DFT results

Task: estimate the PBEsol result for rhombohedral lithium bismuthate (LiBiO3) [R-3c, No. 167].
Answer: volume per atom 12.0 Å^3/atom

Q: What does PBE give for trigonal PbGeSi2O8 [P3m1, No. 156]?
A: The volume per atom is 21.6 Å^3/atom.

Task: estimate the PBE+D3(BJ) result for tetragonal CaSn2ZnO4 [I4mm, No. 107].
Answer: volume per atom 17.6 Å^3/atom

Q: What does PBE give for trigonal TaZrC [P3m1, No. 156]?
A: The volume per atom is 15.4 Å^3/atom.

Task: estimate the GFN1-xTB (tight binding) result for α-titanium (+0.5% uniaxial strain along [1-100]).
Answer: volume per atom 18.3 Å^3/atom
Experimentally, unstrained Ti (P63/mmc) has a volume of 17.66 Å³/atom (diffraction).

Q: What does PBE give for rhombohedral La2GaInO6 [R-3, No. 148]?
A: The volume per atom is 13.3 Å^3/atom.

Q: What does r2SCAN give for rhombohedral Zr3CN [R-3, No. 148] (+0.8% uniaxial strain along [0001])?
A: The volume per atom is 15.0 Å^3/atom.

Task: estimate the PBEsol result for In3GaTe4 [I-42m].
Answer: volume per atom 29.5 Å^3/atom

Q: What does PET-OMat-S (machine-learned potential) give for beta-tin(IV) nitride [P6_3/m, No. 176]?
A: The volume per atom is 17.1 Å^3/atom.

Task: estimate the MEAM (force field) result for MnFeNi6 [P4/mmm] (+1.5% biaxial strain in the (100) plane).
Answer: volume per atom 11.4 Å^3/atom

Q: What does PET-OMat-S (machine-learned potential) give for rhombohedral Ge3Si [R-3m, No. 166]?
A: The volume per atom is 22.9 Å^3/atom.

Q: What does PBEsol give for rhombohedral MnAl2B6 [R-3m, No. 166]?
A: The volume per atom is 7.9 Å^3/atom.

Q: What does PET-OMat-S (machine-learned potential) give for rhombohedral CrMoCN [R3m, No. 160]?
A: The volume per atom is 9.6 Å^3/atom.

Q: What does PBEsol give for La2CoSnO6 [P4/mmm]?
A: The volume per atom is 12.3 Å^3/atom.

Q: What does PET-MAD-S 1.6 (machine-learned potential) give for pyrite-type platinum diphosphide [Pa-3, No. 205]?
A: The volume per atom is 15.7 Å^3/atom.
Measurements on it find a volume of 15.40 Å³/atom (diffraction).

Q: What does MACE-MPA-0 (machine-learned potential) give for HfTiTa2O8 [C222]?
A: The volume per atom is 13.1 Å^3/atom.